Formula  Symmetry  Case  Theory  Volume [Å³ per atom]  observed
Fe2 Mg1 O6 Sr3  P4/mmm, #123  -  PBEsol  13  -
Cl6 Cs2 K1 Y1  Fm-3m, #225  -  PBEsol  34  -
HfTi3Nb2N6  P3m1  at 4 GPa  PBEsol  10  -
ScIn3O6  R3  +3% biaxial strain in the (0001) plane  PBEsol  13  -
MoOS  F-43m  -  PBEsol  14  -
C2 Ta1 W1  P4/mmm, #123  biaxial ε_∥ = +1.2%, (100) plane  PBE  11  -
W2S3Se  P3m1  -  rev-vdW-DF2  19  -
CdO  F-43m  -  r²SCAN  17  CdO (Fm-3m): volume 12.94 Å³/atom (diffraction)
InGaN2  P3m1  -1.5% biaxial strain in the (0001) plane  r²SCAN  13  -
EuAg3  Fm-3m  -  PBEsol  21  -
N2 Sb1 Th2  I4/mmm, #139  biaxial ε_∥ = -2%, (001) plane  r²SCAN  22  unstrained N2 Sb1 Th2 (I4/mmm): volume 22.25 Å³/atom (diffraction)
Al2 In1 N4 Sc1  P3m1, #156  under 3 GPa  r²SCAN  12  -
orthorhombic nickel monogermanide  -  biaxial ε_∥ = -0.75%, (001) plane  PBE  14  unstrained NiGe (Pnma): volume 13.40 Å³/atom (diffraction)
Cd2Zn3S4Se  R3m  -2.4% biaxial strain in the (0001) plane  PET-OMat-S (machine-learned potential)  22  -
tetragonal perovskite lead(II) titanate  -  -  PBEsol  13  volume 12.68 Å³/atom (298 K, diffraction)
Fe7Co5Ni2  Cmmm  -  PBE  12  -
C3 Hf2 Ti1  I4/mmm, #139  -  PET-OMat-S (machine-learned potential)  12  -
KNbO3 (potassium metaniobate)  P4mm, #99  uniaxially strained by +1.6% along [100]  PBEsol  13  unstrained KNbO3 (P4mm): volume 12.98 Å³/atom (diffraction)
zinc-blende Sn0.5Ge0.5  -  -  PBEsol  29  -
Mo1 S2 Se2 Sn1  P3m1, #156  -  rVV10  22  -
As2 Ge1 Pb1  R3m, #160  -  r2SCAN+D3(BJ)  30  -
Al8 Cu3 Rh1  C2, #5  -  LDA  14  -
ordered K1.5Rb1.5Bi  P-6m2, #187  -  r²SCAN  49  -
B20 manganese silicide  -  uniaxially strained by -1.2% along [110]  MACE-MPA-0 (machine-learned potential)  12  unstrained MnSi (P213): volume 11.84 Å³/atom (diffraction)
In1 N1 O4  P3221, #154  uniaxially strained by -1% along [11-20]  SevenNet-0 (machine-learned potential)  11  -
Al1 Eu1 Ga3  I4mm, #107  uniaxially strained by +0.8% along [001]  PBE  21  -
As1 Co1 Rh1  Pnma, #62  uniaxially strained by +2.4% along [010]  MACE-MPA-0 (machine-learned potential)  13  unstrained As1 Co1 Rh1 (Pnma): volume 12.99 Å³/atom (diffraction)
Hg1 Mg2 Te6 Zn3  P3m1, #156  -  PBEsol  31  -
ordered Sr0.5Ca0.5O  R-3m, #166  under 2 GPa  rigid-ion Morse (force field)  15  -
As2 Nb3 V3  R32, #155  uniaxially strained by +1.6% along [11-20]  LDA  14  -
Cs2 F1 H1  R-3m, #166  uniaxially strained by -1.2% along [0001]  PET-OMAD-S+D3(BJ) (machine-learned potential)  27  -
quartz-type germanium(IV) oxide  -  uniaxially strained by +0.75% along [11-20]  MACE-MPA-0 (machine-learned potential)  14  unstrained GeO2 (P3221): volume 13.53 Å³/atom (diffraction)